Within r2SCAN, tetragonal As1 Na1 Te2 (#109) is found to have a volume of 29 Å³ per atom.
Within r2SCAN, the tetragonal Ge1 N4 Si1 Zn2(112) surface (#82) (remark: may be polar) is found to have a γ_surf of 2.7 J m-2.
Within r2SCAN, the orthorhombic scandium niobium boride Sc2NbB5(010) surface (#63) is found to have a workfunction of 3.7 eV.
Within ensemble Monte Carlo (on r2SCAN's valleys corrected by HSE06), tetragonal ordered In0.5Al0.5P (#122) is found to have an electron drift velocity v_d at E = 100 kV/cm of 1.14 10⁷ cm/s.
orthorhombic rubidium copper hafnium sulfide RbCuHfS3 (#63) was studied in r2SCAN+rVV10, where its bulk elastic modulus equals 48 GPa.
hexagonal titanium bromide TiBr2 (#194) was studied in optB86b-vdW, where its volume equals 23 Å³ per atom.
Within r2SCAN, hexagonal zinc molybdenum nitride ZnMoN2 (#186) (spin polarization neglected) is found to have a formation energy of -0.4 eV atom⁻¹.
Li2CdGeO4 (Pmn21) was studied in a calculation of effective masses (r2SCAN on HSE06's structure, without spin-orbit coupling), where its VB1–VB2 splitting at the VBM equals 0.00 eV.
Within r2SCAN, cubic calcium tin sulfide Ca3SnS4 (#221) is found to have a computed electronic band gap of 0.2 eV.
Within r2SCAN, La5Y2Ga7O21 (R3) is found to have a low-frequency dielectric constant of 31.
Within r2SCAN, from the optical spectrum, orthorhombic Cs-Au compound Cs2Au (#60) (wavelength: 1550, thickness: 10) is found to have a conduction-electron plasma energy of 1.31 eV.
Within r2SCAN, the monoclinic copper silver phosphide CuAgP4(111) surface (#7) (remark: may be polar) is found to have a γ_surf of 0.6 J m-2.
Within HSE06, hexagonal Be1 Ga4 Mg1 Mn2 Mo3 O16 (#186) is found to have a computed electronic band gap of 2.6 eV.
In experiments on CaSi2 (P-3m1), the volume is 22.25 Å³/atom (diffraction). 6R-CaSi2 (R-3m) was studied in r2SCAN+rVV10, where its volume equals 22 Å³ per atom.
Within HSE06 with spin-orbit coupling, triclinic Bi3 I6 Te2 Tl1 (#2) is found to have a computed electronic band gap of 0.8 eV.
Within r2SCAN, hexagonal Zr-Ti-Pt compound Zr3Ti2Pt3 (#193) is found to have a D_calc of 10.76 g/cc, an E_coh of 6.40 eV atom⁻¹ and a Fermi-level density of states of 0.695 per eV per atom.
KTa2RuTe3 (Pm) was studied in r2SCAN, from the Fermi surface, where its average plasma frequency ω_p equals 1.59 eV.
Within r2SCAN, orthorhombic Sb2 Sc3 Te1 (#63) is found to have a volume of 26 Å³ per atom.
orthorhombic titanium tin oxide TiSn7O16 (#71) was studied in r2SCAN, where its max. principal κ_L (300 K, BTE, r2SCAN) equals 24.69 W m⁻¹ K⁻¹.
Within HSE06, Rh3IrP4Te4 (R3) is found to have a computed minimum direct band gap of 1.72 eV.
rhombohedral lithium magnesium boride LiMgB3 (#166) was studied in r2SCAN, where its formation energy equals -0.2 eV atom⁻¹.
orthorhombic holmium ruthenium boride HoRuB2 (#62) was studied in r2SCAN, where its volume equals 12 Å³ per atom.
sulvanite-type Cu3VTe4 (temperature: 600, bands: hse06, carriers: electrons, doping: 19) was studied in perturbation theory (r2SCAN), where its ε_∞ (AMSET input) equals 10.1.
Within r2SCAN+rVV10, the hexagonal S1 Sb2 Se2(10-14) surface (#186) is found to have a γ_surf of 0.3 J m-2.
Within PBEsol, with the gap widened to HSE06's, orthorhombic Al3 P3 Si10 (#25) (carriers: holes) is found to have a high-frequency dielectric constant with the band gap corrected to the HSE06 value of 10.1 and a static dielectric constant ε_0 with a scissor correction to the HSE06 gap of 11.0.
When Mg3As2 (D5_3, Ia-3) is measured, the density is 3.165 g/cm³. trigonal Mg3As2 was studied in r2SCAN+rVV10, where its D_calc equals 3.52 g/cc, its energy relative to competing phases equals 20 meV per atom and its E_coh equals 3.07 eV atom⁻¹.
The (001) surface of Ag2PtO3 (Cm) was studied in r2SCAN (remark: may be polar), where its γ_surf equals 1.1 J m-2.
monoclinic bismuth tantalum oxide BiTaO4 (#15) was studied in r2SCANh, where its magnetic moment per atom equals 0.0 Bohr magnetons per atom.
Within PBEsol, spinel CuCr2Te4 is found to have an electron-phonon resistivity at 300 K along the direction of highest conductivity of 59.05 micro-ohm cm, a mean spin polarisation of the phonon-limited current of -69 %, a magnitude of the mean phonon-limited current spin polarization of 69 % and a maximum spin polarization of the phonon-limited current over all directions of 69 %.
In experiments on LaScO3 (Pnma), the band gap is 6.0 eV (onset of optical conductivity). LaScO3 (P42mc) was studied in HSE06, where its computed electronic band gap equals 5.6 eV.
Within r2SCAN, KSrTiTaO6 (F-43m) (temperature: 300, grain: 20) is found to have a lattice thermal conductivity κ_L in the c direction at 300 K from the phonon BTE with the r2SCAN functional of 3.02 W m⁻¹ K⁻¹.
Within r2SCAN, cubic lithium hafnium sulfide LiHfS2 (#227) is found to have an elastic shear modulus of 47 GPa and an elastic modulus (E) of 116 GPa.